Compound	Symmetry	System	Theory	Volume [Å³ per atom]	measured
Cu₄As₆N₁₂O	I4̄3m	-	PBEsol	12.8	-
Ti₆CuRhPt₄ intermetallic	Fmmm	-	PET-OMAD-S (machine-learned potential)	14.7	-
zirconium ruthenium silicide (ZrRuSi)	Pnma	uniaxial strain ∥ [001]: +1.2%	SevenNet-0 (machine-learned potential)	16.4	unstrained ZrRuSi (P-62m): volume 15.78 Å³/atom (diffraction)
lanthanum ruthenium silicide (LaRu₂Si)	Cmcm	-	optPBE-vdW	19.4	-
Kr	Im3̄m	-	MACE-MPA-0+D3(BJ) (machine-learned potential)	46.5	-
ordered In₀.₆₂₅Ga₀.₃₇₅N	C222	-	r2SCAN	11.5	-
CdAl2SnO6	P-3m1	-	rev-vdW-DF2	11.8	-
nickel phosphide (Ni₃P₂)	P4̄m2	uniaxial strain ∥ [100]: +3%	r2SCAN	12.1	-
Cr₂Mn intermetallic	C2/m	(010) in-plane biaxial strain of -1.5%	PET-OMat-S (machine-learned potential)	11.1	-
Ga₂Si₂S₅O	Cm	-	HSE06	18.2	-
CuSbF₆	R3̄	-	SevenNet-0 (machine-learned potential)	15.0	-
zinc actinium oxide (ZnAc₂O₄)	I4/mmm	(001) in-plane biaxial strain of -1%	MACE-MPA-0+D3(BJ) (machine-learned potential)	14.2	-
Ca₂PN₃	Cmce	-	r2SCAN	12.6	-
hafnium nickel silicide (HfNiSi₃)	P2/m	(100) in-plane biaxial strain of -0.8%	SevenNet-l3i5 (machine-learned potential)	14.7	-
Co3Al2Si	P-3m1	-	PBEsol	10.9	-
hafnium tantalum tin telluride (HfTaSnTe₆)	P3m1	-	r2SCAN+D3(BJ)	30.2	-